Simulation summary

IrTiGe (Pnma, #62) by r²SCAN => a 6.294 Å, unit-cell edge length b 3.944 Å, lattice constant c 7.363 Å, volumetric mass density 11.37 g/cm3, average nearest-neighbor distance ⟨dNN⟩ 2.525 Å, mean interatomic distance between iridium and its 12 nearest neighbouring atoms 2.774 Å; vs experimental value: a = 6.267, b = 3.944, c = 7.362 Å (polycrystal, 295 K, powder XRD, on the paper's own axes)
(100)-oriented Ga₂In₃As₂Sb₃ surface (I-4m2, #119), thickness t = 6.6 Å by HISS => computed Eg^dir 0.715 eV
(110)-oriented GaRuZrSc surface (P4mm, #99), thickness t = 11.5 Å by r²SCAN => average nearest-neighbor distance ⟨dNN⟩ 2.762 Å, slab thickness between the outermost nuclei 9.612 Å, shortest nearest-neighbor distance 2.586 Å
(11-20)-oriented Sc₂MgO surface (R3m, #160), thickness t = 6.4 Å by r²SCAN => electron work function 3.15 eV
CeTeCl (P4/nmm, #129) by HISS => highest spin moment of any atom 0.989 μ_B
InBi₃Sb₂Te₉ (Cm, #8), two-dimensional (2D) nanosheet, 2-layer-thick film by LDA (remark: doubtful) => effective mass of electrons 0.49 m_e
ZnPd₂Pt₅ (Pbam, #55) by r²SCAN => a 5.498 Å, unit-cell edge length b 11.04 Å, lattice constant c 3.935 Å
CoY₆Br₁₀ (P-1, #2) by HISS => total magnetic moment per atom 0.06 μ_B/atom
(110)-oriented CoPd₂K₂S₄ surface (Fmmm, #69), thickness t = 10.5 Å by HSE06 => total magnetic moment per atom 0.22 μ_B/atom
(010)-oriented Sn₄AuSb₃ surface (Pmn2₁, #31), thickness t = 8.0 Å by PET-MAD-S 1.6 (machine-learned potential) => surface energy σ 0.37 J/m2
Li2AlPt3Pd6 (C2/m) by r²SCAN => bulk modulus B0 168 GPa
LaRh2Zn5 (Immm), (010) surface, 3.7 Å film by HSE06 => computed electronic band gap 0.00 eV
(101)-oriented ThCr2Si2-type Ru₂BaAs₂ surface (I4/mmm, #139), thickness t = 3.9 Å by rev-vdW-DF2 => surface energy σ 1.33 J/m2
Y₅Ge₃ (P6₃/mcm, #193), silver dopant on a germanium site (AgGe), site fraction 1/12 by r²SCAN => a 8.509 Å, lattice constant c 6.461 Å, average bond length at the dopant site (11 nearest neighbors) 3.252 Å, relative change in volume per atom 0.781 %
(100)-oriented Cr₈V surface (I4/mmm, #139), thickness t = 12.7 Å by r²SCAN (remark: doubtful: a missing or small moment may come from starting with too little spin, or none) => electron work function 4.33 eV
Pd₈Nb (I4/mmm, #139) by HSE06 => computed electronic band gap 0.00 eV
(101)-oriented CoTa₄P surface (P4/mcc, #124), thickness t = 3.8 Å by BEEF-vdW (remark: doubtful: it includes the strain energy of another functional's geometry) => surface energy σ 2.50 J/m2
Cu₄Pt₂La₃, (001) surface slab, ~8 Å slab cut parallel to {10-11} of the hexagonal parent structure, with Au occupying the outermost Cu sites by PBEsol => average nearest-neighbor distance ⟨dNN⟩ 2.693 Å, z_max − z_min of the atomic positions 6.323 Å, nearest-neighbor distance between a substituted site and the rest of the film 2.724 Å
ZnAu₂Y₃, (110) surface slab, thickness of about 13 Å, with substitution of the outermost Au by Li by HSE06 => electron work function 3.54 eV
Co₆MgSbAs₃ (P-6m2, #187), neutral antimony on the cobalt site (SbCo) (4-fold site), 33-atom cell, chemical potentials of the pure elements by r2SCAN+rVV10 (remark: doubtful: it includes the strain energy of another functional's geometry) => defect formation energy 3.33 eV
Al₈V₄Sc (I4/mmm, #139), neutral scandium on the vanadium site (Sc_{V}), 26-atom cell, chemical potentials of the pure elements by WC (remark: doubtful: it includes the strain energy of another functional's geometry) => defect formation energy 0.81 eV
Al₂RhZr₆ (P-62m, #189), neutral zirconium on the aluminum site (ZrAl), simulation box of 27 atoms by PBEsol => density of electronic states g(E) within roughly 0.4 eV on either side of the Fermi level 1.001 states/eV per atom
(010)-oriented YLa₅As₆ surface (C2/m, #12), thickness t = 19.3 Å by HSE06 => electron work function 3.38 eV
CrPdO₄ (I4₁md, #109) by PET-OMat-S (machine-learned potential) (remark: without LO-TO splitting) => ω_max(Γ) 679 cm⁻¹